compound & symmetry & case & method & remark & average volume per atom [Å3/atom] & expt. \\
\hline
C1 N1 Ta4 & P31m & - & PET-OMat-S (machine-learned potential) & - & 13.7 & - \\
Bi2 S3 Sb1 & P$\bar{3}$m1 & - & DFT-PBE & - & 25.1 & - \\
Hg$_2$AgF$_3$ (mercury silver fluoride) & P$\bar{3}$m1 & - & SevenNet-0 (machine-learned potential) & - & 16.0 & - \\
In$_2$AlN$_3$ (indium aluminum nitride) & P3m1 & - & SevenNet-l3i5+D3(BJ) (machine-learned potential) & - & 13.9 & - \\
BSb & F-43m & - & MACE-MPA-0 (machine-learned potential) & - & 18.6 & - \\
HfV$_2$TaN$_4$ (hafnium vanadium tantalum nitride) & P3m1 & - & PET-OMAD-S (machine-learned potential) & - & 9.6 & - \\
Pb$_3$SnTi$_2$O$_9$ (lead tin titanium oxide) & P4/mmm & - & DFT-PBEsol & - & 12.6 & - \\
MgZnO$_2$ (magnesium zinc oxide) & P3m1 & (0001) biaxial strain, ε = +1.5% & DFT (LDA) & - & 11.6 & - \\
3C-germanium carbide & - & (110) biaxial strain, ε = -2.25% & DFT-PBEsol & - & 11.5 & - \\
As8 Ge1 Si3 Zn4 & P$\bar{4}$ & - & DFT (LDA) & - & 21.1 & - \\
MoReTe$_4$ (molybdenum rhenium telluride) & P$\bar{6}$m2 & - & rVV10 & - & 27.0 & - \\
B2 N4 Sc1 Y1 & P2/m & - & DFT-PBE & - & 10.2 & - \\
VNbS$_4$ (vanadium niobium sulfide) & Cmmm & under 8 GPa pressure & DFT-PBEsol & - & 17.1 & - \\
FeMoAs$_2$ (iron molybdenum arsenide) & Pmn2$_1$ & (100) biaxial strain, ε = -1.5% & DFT-PBE & - & 15.2 & - \\
MoSi2-type CuZr$_2$ & - & - & PET-OMAD-S (machine-learned potential) & - & 18.7 & volume 19.33 Å³/atom (diffraction) \\
B4 magnesium selenide & - & - & DFT-PBEsol & - & 26.1 & - \\
B3 N2 P1 & P6$_3$/mmc & - & GFN1-xTB (tight binding) & doubtful: it relaxed to a cell whose proportions differ from the given one's by over 8% & 10.8 & - \\
In$_2$GaAl$_4$Sb$_7$ (indium gallium aluminum antimonide) & Imm2 & - & PET-OMAD-S (machine-learned potential) & - & 30.5 & - \\
hcp tin & - & - & GFN1-xTB (tight binding) & - & 20.0 & Sn (I41/amd): volume 27.06 Å³/atom (298 K, diffraction) \\
TiW intermetallic & Pm$\bar{3}$m & (001) biaxial strain, ε = -1% & EAM (force field) & - & 16.4 & - \\
W$_3$Mo$_5$N$_8$ (tungsten molybdenum nitride) & P$\bar{6}$m2 & under 8 GPa pressure & DFT (r2SCAN) & - & 9.9 & - \\
hafnium titanate & Pnc2 & - & MACE-MPA-0 (machine-learned potential) & - & 11.6 & - \\
RuCoGa$_2$ intermetallic & Fm$\bar{3}$m & - & DFT (LDA) & - & 12.3 & - \\
Ge1 O2 S2 Sn1 & Cmmm & - & DFT (LDA) & - & 15.4 & - \\
Ga$_4$InN$_5$ (gallium indium nitride) & Immm & - & DFT-PBEsol & - & 10.1 & - \\
W$_2$Co$_3$P (tungsten cobalt phosphide) & P6$_3$/mmc & - & DFT-PBE & - & 11.9 & - \\
zirconium disulfide & P$\bar{3}$m1 & - & PBE+D3(BJ) & - & 21.8 & - \\
CoAgCuPd & P3m1 & +2.4% biaxial strain in the (0001) plane & DFT-PBEsol & - & 15.2 & - \\
Pr$_2$Ni$_3$Sn$_6$ intermetallic & I4mm & - & DFT-PBE & - & 23.1 & - \\
cubic PTO & Pm$\bar{3}$m & - & optB88-vdW & - & 12.4 & PbTiO3 (P4mm): volume 12.63 Å³/atom (diffraction) \\
Li$_8$CoO$_6$ (lithium cobalt oxide) & P6$_3$cm & - & CHGNet 0.3.0 (machine-learned potential) & - & 9.6 & - \\
Ag$_2$NiSn intermetallic & Pm & - & DFT-PBEsol & - & 16.3 & - \\